{"formula": "Sc2In3AlN6", "sg": "P31m", "xc": "r2SCAN", "cell parameter a [Å]": 6.021, "c [Å]": 5.453}
{"formula": "In5Ga2Te5Se2", "sg": "Cm", "case": "Al_{In} (site 4 of 5), 1 out of 15", "xc": "r2SCAN", "cell parameter a [Å]": 7.371, "lattice parameter b [Å]": 4.261, "c [Å]": 24.45, "average distance from the dopant site to its 6 nearest neighbors [Å]": 2.883, "ΔV_atom/V_atom [%]": -0.708}
{"formula": "Cu6SnWSe8", "sg": "I-4m2", "case": "Hg_{Cu}, 1 out of 12", "xc": "PBEsol", "cell parameter a [Å]": 8.001, "c [Å]": 11.31, "average distance from the dopant site to its 4 nearest neighbors [Å]": 2.653, "ΔV_atom/V_atom [%]": 3.173}
{"formula": "tetragonal SrMoO4", "case": "Cr_{Mo}, 1 out of 4", "xc": "HSE06", "cell parameter a [Å]": 5.375, "c [Å]": 12.13, "average distance from the dopant site to its 4 nearest neighbors [Å]": 1.633, "ΔV_atom/V_atom [%]": -1.079}
{"formula": "YScRhNi", "sg": "F-43m", "case": "Ti_{Sc}, 1 out of 8", "xc": "r2SCAN", "cell parameter a [Å]": 6.578, "average distance from the dopant site to its 8 nearest neighbors [Å]": 2.729, "ΔV_atom/V_atom [%]": -0.682}
{"formula": "Hf3Co2Zn3", "sg": "P31m", "xc": "r2SCAN", "cell parameter a [Å]": 6.751, "c [Å]": 3.246}
{"formula": "LaCu2Sb2", "sg": "Cmme", "case": "Bi substituting for Sb (4-fold site), 1 in 12", "xc": "r2SCAN", "cell parameter a [Å]": 6.597, "lattice parameter b [Å]": 6.627, "c [Å]": 10.12, "average distance from the dopant site to its 4 nearest neighbors [Å]": 2.745, "ΔV_atom/V_atom [%]": 0.732}
{"formula": "Au3Ag", "sg": "Pmm2", "xc": "r2SCAN", "cell parameter a [Å]": 2.882, "lattice parameter b [Å]": 4.828, "c [Å]": 5.039}
{"formula": "SnGe6Si", "sg": "Cm", "case": "Sb_{Ge} (site 4 of 12), 1 out of 36", "xc": "r2SCAN", "cell parameter a [Å]": 7.091, "lattice parameter b [Å]": 4.094, "c [Å]": 26.83, "average distance from the dopant site to its 4 nearest neighbors [Å]": 2.652, "ΔV_atom/V_atom [%]": 1.374}
{"formula": "rhombohedral perovskite KNbO3", "case": "H_{O}, 1 out of 21", "xc": "r2SCAN", "cell parameter a [Å]": 5.656, "c [Å]": 6.937, "average distance from the dopant site to its 2 nearest neighbors [Å]": 2.178, "ΔV_atom/V_atom [%]": -1.288}
{"formula": "Ag2CuAlTe4", "sg": "C2", "xc": "PBEsol", "remark": "doubtful: the differences between the cells may be largely numerical noise or rounding", "cell parameter a [Å]": 8.641, "lattice parameter b [Å]": 12.11, "c [Å]": 6.122}
{"formula": "RbAgC2", "sg": "P4/mmm", "case": "Sr_{Rb}, 1 out of 8", "xc": "r2SCAN", "cell parameter a [Å]": 4.409, "c [Å]": 5.280, "average distance from the dopant site to its 8 nearest neighbors [Å]": 2.900, "ΔV_atom/V_atom [%]": -4.104}
{"formula": "TiS", "sg": "P63/mmc", "xc": "r2SCAN", "cell parameter a [Å]": 3.267, "c [Å]": 6.416, "density [g/cm³]": 4.476, "mean nearest-neighbour distance [Å]": 2.476, "shortest interatomic distance [Å]": 2.476, "expt.": "a = 3.299, c = 6.38 Å (diffraction), density 4.57 g/cm³ (x-ray)"}
{"formula": "ZrNbCu2Si4", "sg": "P4mm", "xc": "r2SCAN", "cell parameter a [Å]": 3.625, "c [Å]": 8.948}
{"formula": "ilmenite-type CaSnO3", "case": "Zr_{Ca}, 1 out of 8", "xc": "r2SCAN", "cell parameter a [Å]": 5.566, "c [Å]": 14.98, "average distance from the dopant site to its 6 nearest neighbors [Å]": 2.134, "ΔV_atom/V_atom [%]": 0.214}
{"formula": "Ta2WMoO11", "sg": "R3m", "xc": "r2SCAN+rVV10", "cell parameter a [Å]": 5.642, "c [Å]": 24.95, "density [g/cm³]": 5.923, "mean nearest-neighbour distance [Å]": 1.807, "average spacing between neighboring layers [Å]": 8.316}
{"formula": "NaSrBO3", "sg": "P2_1/c", "case": "Pb_{Na}, 1 out of 8", "xc": "r2SCAN", "cell parameter a [Å]": 5.349, "lattice parameter b [Å]": 9.226, "c [Å]": 6.200, "average distance from the dopant site to its 6 nearest neighbors [Å]": 2.635, "ΔV_atom/V_atom [%]": 3.681}
{"formula": "LiLaGe2", "sg": "Pnma", "case": "Si_{Ge} (4-fold site), 1 out of 16", "xc": "r2SCAN", "cell parameter a [Å]": 7.888, "lattice parameter b [Å]": 4.006, "c [Å]": 10.92, "average distance from the dopant site to its 4 nearest neighbors [Å]": 2.570, "ΔV_atom/V_atom [%]": -0.270}
{"formula": "Sc2Ni2BiSb", "sg": "R3m", "case": "Cu_{Ni} (next to 1 Bi, 3 Sb and 4 Sc), 1 out of 8", "xc": "r2SCAN", "cell parameter a [Å]": 4.357, "c [Å]": 21.38, "average distance from the dopant site to its 8 nearest neighbors [Å]": 2.704, "ΔV_atom/V_atom [%]": 0.733}
{"formula": "SnGe7Si4", "sg": "Pm", "xc": "r2SCAN", "cell parameter a [Å]": 6.935, "lattice parameter b [Å]": 4.006, "c [Å]": 9.810}
{"formula": "Ga8N3P3Sb2", "sg": "P1", "xc": "r2SCAN", "cell parameter a [Å]": 3.699, "lattice parameter b [Å]": 7.017, "c [Å]": 12.52}
{"formula": "CsKCdPb", "sg": "Ama2", "case": "Ga substituting for Pb, 1 in 8", "xc": "r2SCAN", "cell parameter a [Å]": 6.824, "lattice parameter b [Å]": 8.859, "c [Å]": 11.47, "average distance from the dopant site to its 2 nearest neighbors [Å]": 2.668, "ΔV_atom/V_atom [%]": -1.067}
{"formula": "HfTaSn2S8", "sg": "C2/m", "case": "Bi_{Sn}, 1 out of 4", "xc": "r2SCAN+D3(BJ)", "cell parameter a [Å]": 24.40, "lattice parameter b [Å]": 3.603, "c [Å]": 6.262, "average distance from the dopant site to its 6 nearest neighbors [Å]": 2.685, "ΔV_atom/V_atom [%]": 1.901}
{"formula": "CrPt5", "sg": "Amm2", "case": "Ni_{Cr}, 1 out of 6", "xc": "PBEsol", "cell parameter a [Å]": 4.540, "lattice parameter b [Å]": 8.186, "c [Å]": 4.724, "average distance from the dopant site to its 12 nearest neighbors [Å]": 2.745, "ΔV_atom/V_atom [%]": -0.293}
{"formula": "Ti3Co2Ga3", "sg": "P31m", "xc": "r2SCAN", "cell parameter a [Å]": 6.639, "c [Å]": 2.967}
{"formula": "KBi2SbO6", "sg": "R3", "xc": "r2SCAN", "cell parameter a [Å]": 5.966, "c [Å]": 15.32}
{"formula": "BeHg3Te4", "sg": "P-43m", "case": "Al_{Hg}, 1 out of 12", "xc": "r2SCAN", "cell parameter a [Å]": 6.337, "average distance from the dopant site to its 4 nearest neighbors [Å]": 2.670, "ΔV_atom/V_atom [%]": -0.068}
{"formula": "In2Ga5As6Sb", "sg": "Cm", "xc": "PBEsol", "cell parameter a [Å]": 7.162, "lattice parameter b [Å]": 4.135, "c [Å]": 23.81}
{"formula": "Fe13Ga3", "sg": "Amm2", "xc": "r2SCAN", "cell parameter a [Å]": 8.187, "lattice parameter b [Å]": 5.709, "c [Å]": 8.305}
{"formula": "In2GaN3", "sg": "P-4m2", "xc": "r2SCAN", "cell parameter a [Å]": 3.403, "c [Å]": 14.60}
{"formula": "In2Ga2Al3Sb7", "sg": "Imm2", "case": "B_{Al} (site 1 of 2), 1 out of 6", "xc": "r2SCAN", "cell parameter a [Å]": 4.388, "lattice parameter b [Å]": 30.76, "c [Å]": 6.186, "average distance from the dopant site to its 4 nearest neighbors [Å]": 2.367, "ΔV_atom/V_atom [%]": -3.158}
{"formula": "Ti2GaN", "sg": "R3m", "xc": "r2SCAN", "cell parameter a [Å]": 2.984, "c [Å]": 20.09, "density [g/cm³]": 5.771, "mean nearest-neighbour distance [Å]": 2.249, "shortest interatomic distance [Å]": 2.067, "expt.": "Ti2GaN (hexagonal, P63/mmc): density 5.75 g/cm³ (calculated from lattice parameters)"}